Q: What does r²SCAN give for Li2NiH4 (Cmce)?
A: The calculated band gap is 0.74 eV.

Q: What does rev-vdW-DF2 give for KCu₂S₂ (Imm2, #44)?
A: The calculated band gap is 0.00 eV.

Task: estimate the r²SCAN result for cubic perovskite CaMoO₃.
Answer: calculated band gap 0.00 eV

Q: What does G0W0 with spin-orbit coupling give for Li₄CdN₂ (R3m, #160)?
A: The calculated band gap is 1.97 eV.

Q: What does LAK give for Ca₃MgSi₂ (P2₁/m, #11)?
A: The calculated band gap is 0.29 eV.

When V2O5 (orthorhombic layered (Pmmn)) is measured, the optical gap is 2.3 eV (single crystal, 300 K, transmission EELS).
Q: What does HSE give for vanadia (Cmm2, #35)?
A: The calculated band gap is 2.90 eV.

Q: What does HSE06 with spin-orbit coupling give for Bi₄HgSe₇ (C2/m, #12)?
A: The calculated band gap is 0.39 eV.

Q: What does r2SCAN+D4 give for HfAsTe (Immm, #71)?
A: The calculated band gap is 0.00 eV.

Q: What does r²SCAN give for Ca₄Rh₃CuH₁₂ (Im-3m, #229)?
A: The calculated band gap is 0.00 eV.

Q: What does r²SCAN give for Nb6HgIn (I4/mmm)?
A: The calculated band gap is 0.00 eV.

Task: estimate the GW (G0W0 from r2SCAN) result for Ba₂SnSi₂O₈ (P4bm, #100).
Answer: calculated band gap 5.62 eV

Q: What does HSE give for Sr₆PbSn₂Se₉ (Cm, #8)?
A: The calculated band gap is 2.25 eV.